Task: estimate the HSE06 result for AcHgO6I in P312 ((0001) plane strained biaxially by +3%).
Answer: calculated min. direct gap 2.947 eV

Q: What does HISS give for monoclinic Cu2GeS3 ((001) plane strained biaxially by -1.5%)?
A: The calculated min. direct gap is 2.017 eV, the strain energy per atom is 4.359 meV per atom and the average of the two in-plane principal stresses (tension taken as positive) is -2.561 GPa.
Measurements on unstrained Cu2GeS3 (Cc) find a band gap of 1.59 eV (exciton photoluminescence).

Q: What does DD-RSH-CAM give for Na3Ba3P2Sb in P-62m?
A: The calculated min. direct gap is 1.720 eV.

Task: estimate the HSE06 result for RbKAlF5 in Pmmm ([010], [100] shear strain component = +3%).
Answer: calculated min. direct gap 8.498 eV

Q: What does HISS+SOC give for B8 MgTe?
A: The calculated min. direct gap is 2.948 eV.
In the lab, MgTe (F-43m) shows a band gap of 3.67 eV (2 K).

Q: What does MGGAC give for rhombohedral BaTiO3 (ε_[1-100] = -1.6%, uniaxial)?
A: The calculated min. direct gap is 3.183 eV.
As measured, unstrained BaTiO3 (tetragonal, P4mm) has a smallest direct gap of 3.05 eV (single crystal, 298 K, from k^2 extrapolation, optical absorption edge).

Q: What does GW (G0W0 from r²SCAN) give for RbI2 in I4/mmm?
A: The calculated min. direct gap is 3.926 eV.

Task: estimate the HSE06 result for MgSnSe2 in P-3m1 (lattice fixed to that of MgGeSe2).
Answer: calculated min. direct gap 0.621 eV

Task: estimate the HSE06 result for In5Ga2Sb7 in I-4m2.
Answer: calculated min. direct gap 0.251 eV

Task: estimate the r²SCAN+D3(BJ) result for BiSAt in P21/m (ε_[100] = +3%, uniaxial).
Answer: calculated min. direct gap 1.837 eV

Task: estimate the HISS+SOC result for Pb3HgSn2S6 in C2/m.
Answer: calculated min. direct gap 0.659 eV

Task: estimate the HSE06 result for CuAuGa2S4 in I-4 (lattice fixed to that of CuAuAl2S4).
Answer: calculated min. direct gap 1.692 eV

Task: estimate the B3PW91 result for GeGaSbSe in P3m1.
Answer: calculated min. direct gap 1.122 eV

Task: estimate the HSE06 result for zincblende CdTe in F-43m ((110) plane strained biaxially by +2%).
Answer: calculated min. direct gap 1.309 eV
Experiment gives unstrained CdTe (sphalerite, F-43m) a band gap of 1.5 eV (at Γ).

Q: What does r²SCAN give for InGa5As6 in P3m1?
A: The calculated min. direct gap is 0.471 eV.

Task: estimate the r²SCAN result for Li2SnGeSe3S in Cm ((100) plane strained biaxially by -1.6%).
Answer: calculated min. direct gap 2.010 eV

Q: What does BLYP+D3 give for LuFCl2 in C2/c?
A: The calculated min. direct gap is 4.628 eV.

Task: estimate the HSE06+D3(BJ) result for ZnBiBr in Cmcm.
Answer: calculated min. direct gap 0.483 eV, directionally averaged hole effective mass (harmonic mean) 0.135 m_0, G_VRH 12.48 GPa, Hill Young's modulus EH 32.18 GPa and ν (Hill average) 0.289

Q: What does r²SCAN give for CsZn4P3 in P4/mmm (under uniaxial strain of +2.4% in the [001] direction, other dimensions fixed)?
A: The calculated min. direct gap is 0.464 eV.

Task: estimate the TASK result for SnHfF6 in Fm-3m.
Answer: calculated min. direct gap 6.237 eV

Task: estimate the HSE06 result for LaSF in R-3m.
Answer: calculated min. direct gap 4.080 eV
As measured, LaSF (tetragonal, PbFCl type, P4/nmm) has an optical gap of 3.0 eV (diffuse reflectance).

Task: estimate the HSE06 result for Mg3ZnO4 in Pmmm (ε_[010] = -2%, uniaxial).
Answer: calculated min. direct gap 5.525 eV

Q: What does LDA give for In2AlGaSbAs3 in Cm (remark: doubtful: the gap is so narrow that the bands may be crossed or inverted)?
A: The calculated min. direct gap is 0.138 eV.

Task: estimate the M05-2X result for CsNaMg2Bi2 in P4mm.
Answer: calculated min. direct gap 2.776 eV

Task: estimate the DD-r²SCANH result for AtCl3 in Cmc21.
Answer: calculated min. direct gap 2.807 eV

Q: What does HSE06 give for Al2BiSbO8 in Cmmm?
A: The calculated min. direct gap is 2.408 eV.

Task: estimate the HISS result for Ag3Au3H4F2 in Cm.
Answer: calculated min. direct gap 1.846 eV

Q: What does mBJ give for Rb5ClI4 in Immm?
A: The calculated min. direct gap is 5.986 eV.

Task: estimate the BLYP result for K2HfF4BrCl in Cm (at 3 GPa).
Answer: calculated min. direct gap 4.891 eV

Q: What does SG4 give for Rb3SeO4H in P-43m?
A: The calculated min. direct gap is 2.817 eV.

Q: What does PBEsol0+SOC give for Pb3SnS4 in R-3m (at a pressure of 4 GPa) (remark: doubtful: the k-mesh, or the interpolation on it, may be too coarse)?
A: The calculated min. direct gap is 0.659 eV.

Task: estimate the LDA result for HgZn3S4 in Cm (at a pressure of 1 GPa).
Answer: calculated min. direct gap 1.356 eV